DFT results

- AgCu5Sn2 (Pmm2, #25), -1.6% biaxial strain in the (001) plane: PBEsol volume 14.5 Å³ per atom
- Ga3As2Sb (Imm2, #44), -3% biaxial strain in the (100) plane, other dimensions held: PBEsol lowest q = 0 optical phonon frequency ν_opt (minus sign if imaginary) 52.88 1/cm
- NiPd (Pm-3m, #221), at 1.5 GPa: PBE volume 13.2 Å³ per atom
- MgZn2Te3 (Imm2), +3% biaxial strain in the (001) plane: HSE06+D3(BJ)-ATM calculated energy band gap 2.24 eV
- LiTl2InF6 (Fm-3m, #225), +2% uniaxial strain along [001], other dimensions held: r²SCAN ⟨ε∞⟩ 2.904, isotropically averaged refractive index n(λ → ∞) 1.704, birefringence (ne − no) -0.003
- bcc W: rSCAN average DOS within approximately ±0.2 eV of the Fermi level 0.395 states/eV per atom, average band velocity magnitude at EF 8.441 10⁵ m/s, Hill shear modulus 157.2 GPa, isotropic Young's modulus in the Voigt–Reuss–Hill (VRH) scheme 405.5 GPa, C11 547.2 GPa, C12 208.5 GPa; vs observed: shear modulus = 157 GPa (polycrystal, 298 K, typical value, isotropic), Young's modulus = 407 GPa (bcc, 293 K), C11 = 501 GPa (bcc, single crystal, 298 K), C12 = 204.37 GPa (cubic, single crystal, 297 K)
- hexagonal WC (P-6m2), +1.5% biaxial strain in the (0001) plane: PBEsol volume 10.6 Å³ per atom; vs observed: unstrained WC (P-6m2): volume = 10.38 Å³/atom (diffraction)
- SnCdO2 (P4mm, #99), at 6 GPa: r²SCAN+rVV10 volume 14.7 Å³ per atom
- Ca2O (R-3m, #166), on the lattice of Ca2N: PBE+D3(BJ) mean nearest-neighbour distance 2.502 Å, avg. NN distance at the O site (6 neighbors) 2.502 Å
- ordered Ba0.5Sr0.5TiO3 (Fm-3m, #225), +1.5% uniaxial strain along [111], other dimensions held: PBEsol (remark: doubtful) mh* (harmonic average over directions) 1.143 m_0
- BaSr2Sn3O6 (C2), -3.6% biaxial strain in the (001) plane: SCAN calculated lowest direct bandgap 0.410 eV
- ordered Mg0.25Cd0.375Zn0.375O (P3m1, #156), +2.4% biaxial strain in the (11-20) plane: PBEsol out-of-plane strain ε⊥ for the (11-20) orientation -2.710 %
- ordered Au2Ge1.5Si1.5 (P-6m2, #187): SevenNet-l3i5 (machine-learned potential) formation enthalpy 0.17 eV/atom
- ordered Mg0.25Cd0.5Zn0.25Te (Pm, #6): PBEsol lowest q = 0 optical phonon frequency ν_opt (minus sign if imaginary) 29.35 1/cm
- GeSiO4 (Cmmm): revPBE calculated lowest direct bandgap 3.157 eV
- Ge2Sc2S5 (P-3m1, #164): HSEsol calculated energy band gap 1.32 eV